First-principles data

With HSE06@PBE, we obtain for alpha-LiGaO2 (R-3m) a computed smallest direct gap of 5.902 eV. When LiGaO2 (Pna21) is measured, the band gap is 5.6 eV (powder, optical band gap).
With GLLB-SC, we obtain for MgBaNa2PNO8 (P3, no. 143) (remark: doubtful) a hole mass (harmonic mean over directions) of 3.882 m_e.
Calculations on alpha-GaN with PBE0@PBE yield a computed band gap of 3.84 eV. When GaN (P63mc) is measured, the band gap is 3.4 eV (2H).
Calculations on MnS2 (Pnnm) (-0.75% uniaxial strain along [100]) with SevenNet-l3i5 (machine-learned potential) yield an energy relative to the unstrained cell of 0.409 meV/atom and a uniaxial stress, positive in tension of -1.204 GPa.
Calculations on Re2S4Cl5 (P1, no. 1) with HSE06@PBE yield a computed band gap of 1.91 eV.
Calculations on a two-dimensional crystal of MoSSe (+3% in-plane biaxial strain) with DFT-PBEsol yield an energy relative to the unstrained cell of 23.96 meV/atom and a mean in-plane stress, positive in tension of 4.201 N/m.
With PET-OMAD-S (machine-learned potential), we obtain for Li3Ag3Sn2 (Pmm2) (-1% biaxial strain in the (001) plane) an energy relative to the unstrained cell of 1.622 meV/atom and a mean in-plane stress, positive in tension of -1.301 GPa.
Calculations on Cd3ZnS4 (Pm) (on the lattice of Cd3ZnSe4) with DFT (r2SCAN) yield a mean distance to the nearest neighbour of 2.548 Å and a mean distance from the S site to its 4 nearest neighbours of 2.609 Å.
With PET-OMat-S (machine-learned potential), we obtain for B11 TiAg (P4/nmm) (at 1.5 GPa) a volume of 17.2 Å³ per atom. Experimentally, TiAg (P4/mmm) at ambient pressure has a volume of 17.17 Å³/atom (diffraction).
With MS2, we obtain for MnZn3 (P4/mmm) (+1.6% biaxial strain in the (001) plane) a magnetic moment of 0.00 μB per atom.
With DFT-PBEsol, we obtain for Zn5CdS6 (R3m, no. 160) ([0001] axis strained uniaxially by +2%) a lattice constant a of 3.813 Å, a lattice constant c of 57.98 Å, a density of 4.310 g/cm³, a mean distance to the nearest neighbour of 2.348 Å, a shortest distance from Cd to its first shell of neighbours of 2.477 Å and a longest distance from Cd to its first shell of neighbours of 2.530 Å.
Calculations on Al2GaPt2 (P3m1, no. 156) (cell parameters taken from Ni2GaAl2) with DFT-PBEsol yield a mean distance to the nearest neighbour of 2.359 Å and a mean distance from the Pt site to its 11 nearest neighbours of 2.547 Å.
Calculations on ordered SnS0.2Te0.8 (I4/mmm, no. 139) with DFT-PBE yield a volume of 31.5 Å³ per atom.
With WC, we obtain for Ba2YNbO6 (P4/mmm) (P4/mmm order with 33% unlike pairs) a computed band gap of 0.21 eV. When Ba2YNbO6 (Fm-3m) is measured, the band gap is 3.8 eV (powder, diffuse reflectance).
Calculations on Nb3Hf3C4 (P3m1, no. 156) (at a pressure of 4 GPa) with DFT (LDA) yield a density of states within about 0.2 eV of the Fermi level of 0.599 states/eV per atom.
Calculations on ScY (P-6m2, no. 187) ([0001] axis strained uniaxially by +0.75%) with rSCAN yield a density of states within about 0.2 eV of the Fermi level of 1.821 states/eV per atom and a mean Fermi velocity of 2.660 10⁵ m/s.
Calculations on In2Al4N5Sb (P3m1) (+1% biaxial strain in the (0001) plane) with rev-vdW-DF2 yield a density of states within about 0.4 eV of the Fermi level of 0.118 states/eV per atom, an energy relative to the unstrained cell of 2.646 meV/atom and a mean in-plane stress, positive in tension of 2.924 GPa.
Calculations on α-Zr ((10-10) biaxial strain, ε = +1.5%) with EAM (force field) (remark: without LO-TO splitting) yield a highest zone-center phonon of 181 cm⁻¹.
Calculations on PdRu3Ge4 (Pm) with DFT-PBEsol yield a density of states within about 0.2 eV of the Fermi level of 0.474 states/eV per atom.
With DFT-PBEsol, we obtain for NiFeB2 (P21/m, no. 11) ([100] axis strained uniaxially by +0.75%) a volume of 7.7 Å³ per atom.
With DFT-PBE, we obtain for VZr2HfN4 (P4mm, no. 99) ((001) biaxial strain, ε = +1%) a computed band gap of 0.00 eV.
Calculations on Al2AsSb (R3m) (-1% uniaxial strain along [11-20]) with DFT (r2SCAN) yield a lattice constant a of 4.191 Å, a lattice constant c of 20.63 Å, a density of 4.005 g/cm³, a mean distance to the nearest neighbour of 2.514 Å, a shortest distance from Al to its first shell of neighbours of 2.463 Å and a longest distance from Al to its first shell of neighbours of 2.666 Å.
With PET-OMat-S (machine-learned potential), we obtain for Zr2HfN3 (P-3m1, no. 164) a formation energy of -1.77 eV per atom.
Calculations on Ca2ZrHfO6 (P4/mmm) with WC yield a computed band gap of 3.39 eV.
With CHGNet 0.3.0 (machine-learned potential), we obtain for cubic perovskite ZrBaO3 ((110) biaxial strain, ε = +2.4%) a volume of 15.8 Å³ per atom. When unstrained ZrBaO3 (Pm-3m) is measured, the volume is 14.73 Å³/atom (diffraction).
With GW (G0W0 from PBE), we obtain for ordered Ge0.75Si0.25O2 (Cmmm, no. 65) a computed smallest direct gap of 4.548 eV.
Calculations on Mg2Li (P-62m, no. 189) with MEAM (force field) yield a volume of 22.0 Å³ per atom.
With PET-OMAD-S+D3(BJ) (machine-learned potential), we obtain for Al3In2Sc3N8 (Cm, no. 8) (Cm ordered phase, 67% dissimilar pairs) a lowest optical phonon at the zone centre (negative if imaginary) of 11.93 cm⁻¹.
Calculations on a sheet of PtSe2 (+3% biaxial strain in its plane) with DFT-PBE (remark: without LO-TO splitting) yield a highest zone-center phonon of 217 cm⁻¹.
Calculations on ordered Sn0.5Ge0.5Te (R3m, no. 160) with DFT-PBE (remark: without LO-TO splitting) yield a highest zone-center phonon of 150 cm⁻¹.
With PW91, we obtain for Nb2TiN3 (C2/m, no. 12) (atomic ordering with Immm symmetry) a computed band gap of 0.00 eV.
Calculations on delta-WN (P-6m2, no. 187) with DFT-PBEsol yield a lattice constant a of 2.844 Å, a lattice constant c of 2.873 Å, a density of 16.33 g/cm³ and a mean distance to the nearest neighbour of 2.182 Å. Experiment gives WN (P-6m2) a = 2.893, c = 2.826 Å (simple hexagonal, 298 K) and a density of 15940 kg/m³, or 15.94 g/cm³ (hexagonal).